Computed values

At the N12 level, Fe8 Mg1 Sc3 (No. 160) shows a mean density of states in a window of roughly ±0.4 eV centred on EF of 1.083 states/eV per atom, a spin polarization near EF of -13.74 % and a maximum spin magnetic moment on a single atom of 1.751 μ_B. According to r2SCAN, a two-dimensional crystal of Al1 Bi1 Se1 has an a-axis length of 3.988 angstrom, a unit-cell parameter b of 7.598 angstrom and a thickness d from the bottommost to the topmost atom of 3.147 angstrom. At the BLYP level, a neutral Pd-on-W antisite in Mg2 Pd9 W1 (No. 123) (48-atom cell, chemical potentials of the pure elements) (remark: doubtful: it includes the strain energy of another functional's geometry) shows a formation energy E_f of -0.07 eV. At the HSE06 level, DyIr2Si2 (I4/mmm) shows a mean density of states in a window of roughly ±0.4 eV centred on EF of 0.238 states/eV per atom, a spin polarization near EF of 0.63 % and a maximum spin magnetic moment on a single atom of 5.051 μ_B. Experimentally, it has an ordered moment of 10 μB (for Dy, neutron diffraction and Mössbauer study). At the HSE06 level, the Cu1 Se3 Tl1 Zr1(110) surface (No. 63) (11.0-Å-thick slab) shows a specific surface energy of 0.39 J m-2. At the vdW-DF2 level, a neutral vacancy on the S sublattice in As1 Cu3 S4 (No. 215) (32-atom cell, chemical potentials of the pure elements) (remark: doubtful: it includes the strain energy of another functional's geometry) shows a formation energy E_f of 1.19 eV. According to r²SCAN+SOC, a neutral vacancy on the Ni sublattice in Ni1 Rh1 (No. 141) (36-atom supercell) has a mean density of states in a window of roughly ±0.4 eV centred on EF of 1.543 states/eV per atom. According to r2SCAN, the N2 Te3 Y4(010) surface (No. 12) (8.1-Å-thick slab) has a VBM depth below vacuum of 4.43 eV. According to MS-PBEl, a neutral S vacancy (next to 6 Sc) in Sc3HfC2S2 (P3m1) (32-atom cell) has a mean density of states in a window of roughly ±0.4 eV centred on EF of 0.315 states/eV per atom. At the PBEsol level, Hf1 N1 (No. 194) shows a formation energy from the elements of -1.85 eV per atom. As measured, Hf1 N1 (Fm-3m) has a formation enthalpy of -369.3 kJ/mol (298 K). At the PBE0 level, a neutral Ag-on-Li antisite in Ag1 Li1 O4 Sr2 (No. 123) (32-atom supercell) (remark: doubtful: the run may have ended in a false, metastable or unconverged electronic or spin state) shows a theoretical energy of the lowest unoccupied state relative to the highest occupied state of 0.000 eV, a net μ_spin per cell of 0.000 μ_B and a maximum spin magnetic moment on a single atom of 0.202 μ_B. According to r²SCAN+D3(BJ), Mo1 S1 Se1 (No. 160) has a CBM effective mass of 0.66 mₑ. According to HISS+SOC, Ga2AsSb (P21) has a mean density of states in a window of roughly ±0.2 eV centred on EF of 0.321 states/eV per atom. According to PBEsol, Pt substituting for Rh in Ir4Rh (C2/m) (1 in 6) has a mean density of states in a window of roughly ±0.4 eV centred on EF of 1.002 states/eV per atom. According to r2SCAN, the Ni5 Pt1(10-10) surface (No. 164) (6.6-Å-thick slab) has a work function φ of 4.80 eV. According to HSE06, a Cl-on-Te substitution (3-fold site) in a sheet of As2 Te3 (4.76% Cl doping) has a theoretical widest gap in the density of states around EF of 1.027 eV and a theoretical energy of the lowest unoccupied state relative to the highest occupied state of 0.000 eV. According to PBEsol, Cs1 O2 Tl1 (No. 12) has a CBM effective mass of 0.28 mₑ. According to PBEsol, Ru2 Te3 (No. 148) has an a-axis length of 6.816 angstrom, a c of 16.32 angstrom, a ρ_calc of 8.876 g cm⁻³, a mean nearest-neighbor separation of 2.618 angstrom and a mean Ru–neighbor distance (6 nearest neighbors) of 2.654 angstrom. At the HSEsol level, the Ir1 V9(100) surface (No. 12) (12.0-Å-thick slab) (remark: doubtful: it includes the strain energy of another functional's geometry) shows a specific surface energy of 3.72 J m-2. At the r2SCAN level, a Nb-on-Ti substitution in Al1 Au1 Mo1 Ti1 (No. 47) (1 of 8 replaced) shows a mean density of states in a window of roughly ±0.4 eV centred on EF of 0.564 states/eV per atom. At the PET-OMat-S (machine-learned potential) level, Mn1 Te8 Ti1 (No. 89) shows an isotropic shear modulus μ (Hill approximation) of 10.54 GPa, a VRH Young's modulus of 27.32 GPa, a highest Γ-point phonon frequency of the simulation cell of 223.1 cm-1, a mixing energy relative to TiTe4 and MnTe4 in the P4/mcc structure of 4.748 meV atom⁻¹ and a νH of 0.296. According to PBEsol, N1 Sc2 Y1 (No. 166) has a mean density of states in a window of roughly ±0.4 eV centred on EF of 0.988 states/eV per atom. At the r2SCAN level, Rh substituting for Ag in Ag (Fm-3m) (1 in 27) shows an a-axis length of 4.091 angstrom, a mean dopant–neighbour distance over the 12 closest atoms of 2.868 angstrom and a relative change in mean atomic volume of -0.871 %. According to PET-OMat-S (machine-learned potential), the Al1 Fe1(110) surface (No. 74) (9.6-Å-thick slab) has a specific surface energy of 2.12 J m-2.